Q: What does PBE give for NaNbO3 [R3m] (biaxially strained by +3.6% in the (11-20) plane)?
A: The volume per atom is 13.4 Å³ per atom.
Experimentally, unstrained NaNbO3 (Pbcm) has a volume of 11.88 Å³/atom (diffraction).

Q: What does PBEsol give for ZrHfO4 [I-4m2]?
A: The calculated band gap E_g is 4.08 eV.

Task: estimate the PBEsol result for Ca2Sn2O5Te [I422] (at 2 GPa).
Answer: volume per atom 15.3 Å³ per atom

Q: What does MACE-MPA-0 (machine-learned potential) give for KSrIn3P4 [P-43m]?
A: The E_f is -0.11 eV per atom.

Task: estimate the r2SCAN+rVV10 result for Cu2SnO4 [I-42m].
Answer: density of electronic states g(E) within roughly 0.2 eV on either side of the Fermi level 0.321 states/eV per atom

Task: estimate the revPBE+D3(BJ) result for Mg5ZnO6 [C2/m] (under biaxial strain of +1.5% in the (010) plane, other dimensions fixed).
Answer: calculated band gap E_g 3.31 eV

Task: estimate the PBEsol result for Al2NP [P3m1] (biaxially strained by +2.4% in the (0001) plane).
Answer: lattice parameter a 3.544 Å, unit-cell parameter c 5.693 Å, mass per unit volume 2.654 g cm⁻³, average nearest-neighbor distance 2.039 Å, minimum first-shell coordination distance d_min of N 1.897 Å and longest N bond length in the first coordination shell 2.094 Å

Task: estimate the MACE-MPA-0 (machine-learned potential) result for B2AsSb [P-4m2].
Answer: compression modulus 129 GPa

Task: estimate the rev-vdW-DF2 result for SrSnF4 [P4/nmm].
Answer: E_f -3.21 eV per atom

Q: What does PBE give for cubic CsSnBr3 [Pm-3m]?
A: The volume per atom is 41.3 Å³ per atom.

Q: What does HSE06 give for Bi2Te3 [R-3m]?
A: The calculated minimum direct band gap is 0.565 eV.
Measurements on it find a smallest direct gap of 0.18 eV.

Task: estimate the PBEsol0 result for CaSc2Si2O8 [P-3c1].
Answer: calculated band gap E_g 6.98 eV

Q: What does PET-MAD-S 1.6 (machine-learned potential) give for BiVO4 [Cmmm] (remark: without LO-TO splitting)?
A: The top zone-centre optical mode is 657 cm⁻¹.
As measured, BiVO4 (monoclinic, C2/c) has a highest zone-centre phonon of 825 cm⁻¹ (powder, Raman spectroscopy).

Task: estimate the LDA result for rock-salt HfN [Fm-3m].
Answer: c44 129.8 GPa, Poisson's ratio ν_H in the Hill approximation 0.254, polycrystalline P-wave velocity 6.143 km/s, S-wave velocity of the polycrystalline material 3.527 km/s and Debye characteristic temperature from elastic data 522.1 K
Measurements on it find a C44 of 150 GPa (rock salt), a Poisson's ratio of 0.25 (cubic) and a Debye temperature of 421 K (B1, calorimetric, computed per mole of metal atoms, not per mole of all atoms, low-temperature specific heat).

Q: What does PBEsol give for an ultrathin sheet of SbVSe4 (remark: doubtful)?
A: The near-E_F spin polarization is 35.52 %.

Task: estimate the r2SCANh result for LaAlO3 [P3m1] (fixed GdAlO3 cell).
Answer: calculated band gap E_g 4.29 eV
When unstrained LaAlO3 (R-3c) is measured, the band gap is 5.6 eV (single crystal, optical measurement).

Task: estimate the PET-MAD-S 1.6 (machine-learned potential) result for Ti3MoSi3Ge [Pm].
Answer: G_H 66.90 GPa and Young's modulus E in the Hill approximation 172.6 GPa

Task: estimate the PBE+D3(BJ) result for ordered Mo0.5W0.5S2 [P-6m2].
Answer: volume per atom 17.3 Å³ per atom

Task: estimate the rigid-ion Morse (force field) result for MgZn5O6 [P-3m1] (-2% uniaxial strain along [11-20]).
Answer: E(ε) − E(0) 3.409 meV/atom and uniaxial normal stress (compression negative) -6.070 GPa

Q: What does HSE06@PBE give for Ba2ZnBi2 [Ibam] (+3% biaxial strain in the (010) plane) (remark: doubtful: the step to a band edge, which was taken from another method's bands, may not hold here)?
A: The calculated band gap E_g is 0.44 eV.

Q: What does r2SCAN give for fluorite-type Al2Cu [Fm-3m] (biaxially strained by -3% in the (001) plane)?
A: The density of electronic states g(E) within roughly 0.2 eV on either side of the Fermi level is 0.265 states/eV per atom, the ⟨v_F⟩ is 11.43 10⁵ m/s, the E(ε) − E(0) is 17.55 meV/atom and the half-trace of the in-plane stress tensor (compression negative) is -6.246 GPa.

Task: estimate the PBEsol result for ordered In0.5Ga0.5As [P3m1].
Answer: min. optical phonon freq. at Γ (imag. as negative) 43.25 cm⁻¹

Q: What does GW (G0W0 from PBE) give for B1 SrO (under 4 GPa)?
A: The calculated minimum direct band gap is 5.015 eV.
Experiment gives SrO (NaCl type, Fm-3m) at ambient pressure a smallest direct gap of 5.79 eV (single crystal, 2 K, direct gap at X point).

Q: What does r2SCAN give for ordered Si1.5Ge0.5C [Cm] (biaxially strained by -0.75% in the (001) plane)?
A: The density of electronic states g(E) within roughly 0.4 eV on either side of the Fermi level is 0.127 states/eV per atom, the E(ε) − E(0) is 1.089 meV/atom and the half-trace of the in-plane stress tensor (compression negative) is -1.705 GPa.